With hybrid DFT (HSE06), we obtain for CdCl2-type CoCl2 (R-3m, #166) a calculated band gap of 4.09 eV. In the lab, it shows an optical gap of 3.35 eV (single crystal, charge-transfer absorption edge).
With HISS, we obtain for the (100) surface of V4NiGa (Cmmm) (7.8 Å film) a calculated band gap of 0.00 eV.
Calculations on a (001)-oriented Ir6NiGa5 surface (Immm, #71) (film thickness 6.4 Å) with DFT (PBEsol) yield a calculated band gap of 0.00 eV.
With HSEsol, we obtain for the (11-20) surface of CdTiTeO6 (P312) (5.2 Å film) a calculated band gap of 3.63 eV.
With hybrid DFT (HSE06), we obtain for a (11-20)-oriented Mo4GaGeC2 surface (P-6m2, #187) (film thickness 7.7 Å) a calculated band gap of 0.00 eV.
With hybrid DFT (HSE06), we obtain for a (110)-oriented V3Mo surface (Fm-3m, #225) (film thickness 6.4 Å) a calculated band gap of 0.00 eV.
With r2SCAN+SOC, we obtain for a (010)-oriented Y3Si surface (Pnma, #62) (film thickness 9.0 Å) a calculated band gap of 0.00 eV.
Calculations on a (11-20)-oriented InAlBP3 surface (P3m1, #156) (film thickness 3.7 Å) with DFT (LDA) yield a calculated band gap of 1.47 eV.
Calculations on Sc5Sb4Se (I4/m, #87) with BEEF-vdW yield a calculated band gap of 0.00 eV.
With B3LYP, we obtain for Sr2Te5Se (Cmm2, #35) a calculated band gap of 1.65 eV.
Calculations on the (11-20) surface of Si3CGe2 (P3m1) (5.5 Å film) with DFT (LDA) yield a calculated band gap of 0.00 eV.
Calculations on MoB (P21/m) with PBEsol+DMFT yield a calculated band gap of 0.00 eV. Experimentally, MoB (phase not stated) has a band gap of 0 eV (a metal, no gap).
With r2SCAN+D3(BJ), we obtain for Hf2ZrTiSe8 (P2, #3) a calculated band gap of 0.39 eV.
Calculations on Tb2O2Te (I4/mmm) with hybrid DFT (HSE06) (remark: doubtful) yield a calculated band gap of 1.88 eV.
With HISS, we obtain for Ca2NH (R-3m, #166) a calculated band gap of 3.41 eV.
Calculations on a (100)-oriented Hg2ZnS3 surface (Cmc2_1, #36) (film thickness 18.1 Å) with HISS yield a calculated band gap of 2.10 eV.
With hybrid DFT (HSE06), we obtain for a (100) film of Hf2In5 (about 10 Å thick) a calculated band gap of 0.00 eV.
With HISS, we obtain for NiBiO4 (I4_1md, #109) (remark: doubtful) a calculated band gap of 1.66 eV.
Calculations on PdPtSi2S6 (Cm, #8) with sX-LDA yield a calculated band gap of 2.09 eV.
Calculations on a (001)-oriented Ti5MnIr6 surface (P2/m, #10) (film thickness 19.8 Å) with HISS (remark: not the ground state) yield a calculated band gap of 0.00 eV.
Calculations on Mn2FeRuNi2Ga2 (P-4m2, #115) with HISS yield a calculated band gap of 0.00 eV.
With hybrid DFT (HSE06), we obtain for a (100)-oriented YAgS2 surface (C2/m, #12) (film thickness 13.0 Å) a calculated band gap of 3.06 eV.
With DFT (PBEsol), we obtain for a (110) thin film of TiTa2Ru4Al (around 9 angstroms thick, outermost aluminum swapped out for silver) a calculated band gap of 0.00 eV.
With hybrid DFT (HSE06), we obtain for a (110)-oriented BaIn3Bi2 surface (C2/m, #12) (film thickness 15.9 Å) a calculated band gap of 0.00 eV.